Simulation summary

HISS predicts that the (001) BaCdS2 surface (Pnma) (13.8 Å thick layer) has a computed smallest direct gap of 3.477 eV. SCAN+rVV10 predicts that the (11-20) ordered AlP0.25As0.75 surface (P3m1) (9.9 Å thick layer) has a computed smallest direct gap of 2.110 eV. r2SCAN meta-GGA gives the (100) ScSeS surface (P-1) (3.7 Å thick layer) a computed smallest direct gap of 0.903 eV. HSE06 hybrid DFT gives the (11-20) surface of MgHg3Te4 (R3m) (11.5 Å film) a computed smallest direct gap of 1.363 eV. HSE12 predicts that the (100) Al6AsSb5 surface (C2) (19.3 Å thick layer) has a computed smallest direct gap of 1.434 eV. rVV10 predicts that the (11-20) ordered In0.5Al0.5As surface (P3m1) (16.6 Å thick layer) has a computed smallest direct gap of 0.858 eV. r2SCAN meta-GGA predicts that the (001) surface of Mg2GeSi2O8 (C2/m) (22.9 Å film) has a computed smallest direct gap of 3.210 eV. DFT (PBEsol) gives MgCd4Se5 (I-4) a computed smallest direct gap of 0.885 eV. HSE06 hybrid DFT gives the (010) surface of InGa2AsSb2 (Cm) (8.6 Å film) a computed smallest direct gap of 1.496 eV. HSE06 hybrid DFT gives the (001) K2SbBr5 surface (C2) (15.7 Å thick layer) a computed smallest direct gap of 2.214 eV. HSE06 hybrid DFT predicts that the (001) surface of LiScF4 (I41/a) (10.0 Å film) has a computed smallest direct gap of 8.512 eV. HSE06 hybrid DFT predicts that the (010) Ga4AlP3Sb2 surface (Cm) (6.1 Å thick layer) has a computed smallest direct gap of 1.146 eV. DFT (PBEsol) predicts that the (110) β-cristobalite-type germanium oxide surface (I-42d) (5.4 Å thick layer) has a computed smallest direct gap of 2.311 eV. Experiment gives bulk GeO2 (rutile, P42/mnm) a band gap of 4.68 eV. HSE06 hybrid DFT predicts that the (010) Ba2CaUO6 surface (P21/c) (9.1 Å thick layer) has a computed smallest direct gap of 3.398 eV. HSE06 hybrid DFT gives the (100) Ba2YO3F surface (P4/nmm) (6.5 Å thick layer) a computed smallest direct gap of 3.385 eV. r2SCAN meta-GGA predicts that the (11-20) RbScTe2 surface (R-3m) (10.6 Å thick layer) has a computed smallest direct gap of 1.234 eV. DFT-LDA predicts that the (100) ordered Mg0.4Zn0.6S surface (Imm2) (5.8 Å thick layer) has a computed smallest direct gap of 2.566 eV. HISS+SOC gives the (110) surface of Cs2KRhCl6 (Fm-3m) (11.2 Å film) a computed smallest direct gap of 3.912 eV. HISS+SOC gives the (100) surface of BaCaSi (Pnma) (4.2 Å film) a computed smallest direct gap of 0.799 eV. HISS+SOC gives the (100) surface of Li2SrSnSe4 (I-42m) (10.5 Å film) a computed smallest direct gap of 3.223 eV. HSE12 predicts that the (100) FrPbBi surface (Imm2) (10.3 Å thick layer) has a computed smallest direct gap of 1.530 eV. HSE06+D3(BJ) predicts that a 2D sheet of HfSeTe (Cm) (2-layer stack) has a computed smallest direct gap of 0.407 eV. HISS predicts that a 2D sheet of TlAu3O6 (C2/m) (1L) has a computed smallest direct gap of 4.351 eV. GW (G0W0 from r²SCAN) gives a 2D sheet of ScSCl (Pmmn) (1L) a computed smallest direct gap of 4.520 eV. HSE06 hybrid DFT predicts that the (110) surface of chalcopyrite CuBSe2 (I-42d) (7.4 Å film) has a computed smallest direct gap of 2.292 eV. DFT-LDA gives YNbIr2Sb2 (Pmn21) a computed smallest direct gap of 1.007 eV. HSE06 hybrid DFT predicts that the (001) ordered In0.5Al0.5Se surface (C2/c) (17.2 Å thick layer) has a computed smallest direct gap of 1.585 eV. HSE06 hybrid DFT predicts that the (001) KHSe3 surface (P-1) (6.3 Å thick layer) has a computed smallest direct gap of 2.410 eV. HSEsol predicts that the (100) Zn3SSeTe surface (Imm2) (6.0 Å thick layer) has a computed smallest direct gap of 2.360 eV. r²SCAN+D3(BJ)-ATM gives the (010) InGaSe3 surface (Cc) (11.9 Å thick layer) a computed smallest direct gap of 1.634 eV. HSE06 hybrid DFT gives the (010) ordered InP0.25As0.75 surface (Cm) (4.3 Å thick layer) a computed smallest direct gap of 2.316 eV. DFT (PBEsol) predicts that a 2D sheet of bismuth tellurium chloride (P63mc) (1L) has a computed smallest direct gap of 1.786 eV. When BiTeCl (P63mc) is measured, the band gap is 0.77 eV (an absorption edge that doping may raise slightly, at 5 K, by infrared transmission, on thin flakes).